Simulation summary

Formula; Space group; Case; Functional; Remark; Result; experimental value
tetragonal Li₂NiH₄; I4/mmm, No. 139; -; r²SCAN; -; "elastic stiffness constant C33 78.07 GPa; elastic stiffness constant C44 5.89 GPa; Hill-averaged Poisson ratio 0.297; longitudinal wave velocity of the polycrystalline aggregate 5.057 km s⁻¹; polycrystalline transverse sound velocity 2.718 km s⁻¹; θ_D^el 444.6 K"; -
rhombohedral Ti₂Si; R3̄m, No. 166; -; PBE; -; "elastic stiffness constant C33 159.0 GPa; elastic stiffness constant C44 88.96 GPa"; -
tetragonal TaNb₂W₄Al; P4/mmm, No. 123; -; PBE; -; "elastic stiffness constant C33 294.5 GPa; elastic stiffness constant C44 75.68 GPa; Hill-averaged Poisson ratio 0.351; longitudinal wave velocity of the polycrystalline aggregate 4.766 km s⁻¹; polycrystalline transverse sound velocity 2.284 km s⁻¹; θ_D^el 298.7 K"; -
tetragonal HfO₂; P4₂/nmc, No. 137; -; r²SCAN; -; "elastic stiffness constant C33 334.6 GPa; elastic stiffness constant C44 23.17 GPa; Hill-averaged Poisson ratio 0.346"; HfO2 (phase not stated): Poisson's ratio 0.2
tetragonal ordered Ge₀.₁₂₅Si₀.₈₇₅; P4̄m2, No. 115; -; PBEsol; -; "elastic stiffness constant C33 147.9 GPa; elastic stiffness constant C44 71.72 GPa; Hill-averaged Poisson ratio 0.223; Vickers hardness predicted by an empirical model 9.062 GPa; longitudinal wave velocity of the polycrystalline aggregate 7.890 km s⁻¹; polycrystalline transverse sound velocity 4.710 km s⁻¹"; -
chalcopyrite LiInTe₂; I4̄2d, No. 122; -; r2SCAN+D3(BJ); -; "elastic stiffness constant C33 40.81 GPa; elastic stiffness constant C44 17.52 GPa; Hill-averaged Poisson ratio 0.315; longitudinal wave velocity of the polycrystalline aggregate 3.024 km s⁻¹; polycrystalline transverse sound velocity 1.572 km s⁻¹; θ_D^el 164.1 K"; -
tetragonal Na₂ClF; P4/mmm, No. 123; -; LDA; -; "elastic stiffness constant C33 88.13 GPa; elastic stiffness constant C44 14.83 GPa; Hill-averaged Poisson ratio 0.257; longitudinal wave velocity of the polycrystalline aggregate 5.254 km s⁻¹; polycrystalline transverse sound velocity 3.003 km s⁻¹; θ_D^el 387.9 K"; -
rhombohedral LaOF; -; -; PBE; -; "elastic stiffness constant C33 156.3 GPa; elastic stiffness constant C44 53.58 GPa; Hill-averaged Poisson ratio 0.299; longitudinal wave velocity of the polycrystalline aggregate 5.378 km s⁻¹; polycrystalline transverse sound velocity 2.878 km s⁻¹; θ_D^el 378.6 K"; -
hexagonal ordered W₀.₅Mo₀.₅Te₂; P6̄m2, No. 187; -; PBE+D3(BJ); -; "elastic stiffness constant C33 69.60 GPa; elastic stiffness constant C44 30.62 GPa; Hill-averaged Poisson ratio 0.171"; -
tetragonal ordered RbTa₀.₅Nb₀.₅O₃; P4/mmm, No. 123; -; r²SCAN; -; "elastic stiffness constant C33 416.3 GPa; elastic stiffness constant C44 115.3 GPa; Hill-averaged Poisson ratio 0.226; longitudinal wave velocity of the polycrystalline aggregate 7.413 km s⁻¹; polycrystalline transverse sound velocity 4.412 km s⁻¹; θ_D^el 616.1 K"; -
trigonal ordered Ga₀.₅Al₀.₅P; P3m1, No. 156; -; PBEsol; -; "elastic stiffness constant C33 180.6 GPa; elastic stiffness constant C44 38.59 GPa"; -
trigonal Ca₂BiCl; P3m1, No. 156; -; LDA; -; "elastic stiffness constant C33 52.35 GPa; elastic stiffness constant C44 5.92 GPa; Hill-averaged Poisson ratio 0.357; longitudinal wave velocity of the polycrystalline aggregate 3.317 km s⁻¹; polycrystalline transverse sound velocity 1.564 km s⁻¹; θ_D^el 163.7 K"; -
rutile-type ZrO2; P42/mnm; -; r²SCAN; -; "elastic stiffness constant C33 467.6 GPa; elastic stiffness constant C44 99.34 GPa; Hill-averaged Poisson ratio 0.299"; ZrO2 (phase not stated): Poisson's ratio 0.3 (commercial gauge block ceramic)
trigonal ordered Mg₀.₅Cd₀.₅Se; P3m1, No. 156; -; PBEsol; -; "elastic stiffness constant C33 75.14 GPa; elastic stiffness constant C44 12.49 GPa"; -
CdZnSe2; P3m1; -; PBEsol; -; "elastic stiffness constant C33 106.2 GPa; elastic stiffness constant C44 16.01 GPa; Hill-averaged Poisson ratio 0.346; longitudinal wave velocity of the polycrystalline aggregate 3.858 km s⁻¹; polycrystalline transverse sound velocity 1.870 km s⁻¹; θ_D^el 213.1 K"; -
trigonal ordered Ga₀.₅Al₀.₅Sb; P3m1, No. 156; -; PBEsol; -; "elastic stiffness constant C33 112.2 GPa; elastic stiffness constant C44 22.86 GPa"; -
rhombohedral ordered Mg₀.₇₅Zn₀.₂₅S₀.₂₅Se₀.₇₅; R3m, No. 160; -; PBE; -; "elastic stiffness constant C33 85.26 GPa; elastic stiffness constant C44 16.54 GPa; Hill-averaged Poisson ratio 0.332; longitudinal wave velocity of the polycrystalline aggregate 4.723 km s⁻¹; polycrystalline transverse sound velocity 2.369 km s⁻¹; θ_D^el 270.1 K"; -
hexagonal GaN; P6̄m2, No. 187; -; rev-vdW-DF2; -; "elastic stiffness constant C33 30.03 GPa; elastic stiffness constant C44 15.65 GPa"; -
4H-Ge; -; started as P63/mmc; PBEsol; doubtful; elastic stiffness constant C33 137.2 GPa; -
trigonal ordered ZnS₀.₅Se₀.₅; P3m1, No. 156; -; PBEsol; -; "elastic stiffness constant C33 136.9 GPa; elastic stiffness constant C44 25.52 GPa; Hill-averaged Poisson ratio 0.312; longitudinal wave velocity of the polycrystalline aggregate 4.818 km s⁻¹; polycrystalline transverse sound velocity 2.519 km s⁻¹; θ_D^el 305.1 K"; -
trigonal TiTaS₄; P3̄m1, No. 164; -; rev-vdW-DF2; -; "elastic stiffness constant C33 52.25 GPa; elastic stiffness constant C44 17.85 GPa; Hill-averaged Poisson ratio 0.204"; -
tetragonal ordered Ga₀.₅Al₀.₅N; P4/mmm, No. 123; -; PBEsol; -; "elastic stiffness constant C33 396.2 GPa; elastic stiffness constant C44 254.0 GPa"; -
tetragonal ZrGeO₄; I4̄m2, No. 119; -; PBEsol; -; "elastic stiffness constant C33 259.4 GPa; elastic stiffness constant C44 38.73 GPa; Hill-averaged Poisson ratio 0.362; longitudinal wave velocity of the polycrystalline aggregate 7.068 km s⁻¹; polycrystalline transverse sound velocity 3.285 km s⁻¹; θ_D^el 475.1 K"; -
hexagonal Mo₃TaS₈; P6̄m2, No. 187; -; GFN1-xTB (tight binding); doubtful: it relaxed to a cell whose proportions differ from the given one's by over 8%; "elastic stiffness constant C33 86.72 GPa; elastic stiffness constant C44 6.44 GPa; Hill-averaged Poisson ratio 0.314"; -
stishovite (SiO₂); P4₂/mnm, No. 136; -; LDA; -; "elastic stiffness constant C33 742.1 GPa; elastic stiffness constant C44 251.9 GPa; Hill-averaged Poisson ratio 0.215; longitudinal wave velocity of the polycrystalline aggregate 11.86 km s⁻¹; polycrystalline transverse sound velocity 7.144 km s⁻¹; θ_D^el 1190 K"; C33 776 GPa (stishovite (rutile structure), 298 K), C44 258 GPa (stishovite, Brillouin scattering), Poisson's ratio 0.217 (stishovite), longitudinal speed of sound 11.9 km/s (stishovite), transverse speed of sound 6.898 km/s (stishovite, 298 K, ultrasonic pulse), Debye temperature 1183 K (single crystal, from elastic constants, mean sound speed from measured single-crystal elastic constants)
tetragonal ordered In₀.₅Al₀.₅P; P4̄m2, No. 115; on the lattice of GaAlP2; PBEsol; -; "elastic stiffness constant C33 143.6 GPa; elastic stiffness constant C44 44.99 GPa"; -
rhombohedral AlBP₂; R3m, No. 160; -; PBEsol; -; "elastic stiffness constant C33 282.9 GPa; elastic stiffness constant C44 60.53 GPa; Hill-averaged Poisson ratio 0.228; Vickers hardness predicted by an empirical model 10.83 GPa; longitudinal wave velocity of the polycrystalline aggregate 8.822 km s⁻¹; polycrystalline transverse sound velocity 5.237 km s⁻¹"; -
β-Si₃N₄; P6₃/m, No. 176; started as P63; PBEsol; -; "elastic stiffness constant C33 533.7 GPa; elastic stiffness constant C44 96.89 GPa; relative energy vs. the P63/m polymorph -0.02 meV/atom"; C33 574 GPa (β, single crystal), C44 108 GPa (β, single crystal)
tetragonal ordered Si₀.₅Ge₀.₅; I4̄m2, No. 119; -; GFN1-xTB (tight binding); -; "elastic stiffness constant C33 117.3 GPa; elastic stiffness constant C44 48.03 GPa"; -
YAlN2; R-3m; -; LDA; -; "elastic stiffness constant C33 439.2 GPa; elastic stiffness constant C44 111.9 GPa"; -
trigonal MgGeN₂; P3m1, No. 156; -; r²SCAN; -; "elastic stiffness constant C33 290.5 GPa; elastic stiffness constant C44 60.30 GPa; Hill-averaged Poisson ratio 0.269; longitudinal wave velocity of the polycrystalline aggregate 7.568 km s⁻¹; polycrystalline transverse sound velocity 4.256 km s⁻¹; θ_D^el 616.8 K"; -
tetragonal ordered Ga₀.₇₅Al₀.₂₅P₀.₅As₀.₅; P4̄m2, No. 115; -; PBEsol; -; "elastic stiffness constant C33 117.9 GPa; elastic stiffness constant C44 58.88 GPa"; -